DFT results

ZrTi3Si4 (space group Cc) / PET-MAD-S 1.6 (machine-learned potential) / bulk modulus B 136 GPa
NbSe2, two-dimensional crystal, uniaxial strain of +1.5% in the sheet plane, transverse to the shortest primitive vector / DFT (PBE) / vacuum work function 5.55 eV
Ge-I / DFT (PBEsol) / atomic volume 22.8 Å³/atom [lab value: volume = 22.64 Å³/atom (298 K, diffraction)]
Sr3Ru2O7 (space group I4/mmm) / DFT (PBE) / atomic volume 13.5 Å³/atom [lab value: volume = 12.96 Å³/atom (diffraction)]
InAl5N6 (space group Cm) / PET-MAD-S 1.6 (machine-learned potential) / E_f -1.35 eV per atom
Sn2S3Se (space group Imm2), +0.75% biaxial strain in the (001) plane / r2SCAN meta-GGA / atomic volume 24.8 Å³/atom
ThB6 (space group Pm-3m), (001) biaxial strain, ε = -0.8% / MACE-MPA-0 (machine-learned potential) / energy relative to the unstrained structure 1.945 meV per atom / half-trace of the in-plane stress tensor (compression negative) -4.027 GPa
Co2NiCu (space group Pmm2), -2.4% biaxial strain in the (001) plane / MACE-MPA-0 (machine-learned potential) / energy relative to the unstrained structure 13.53 meV per atom / half-trace of the in-plane stress tensor (compression negative) -8.530 GPa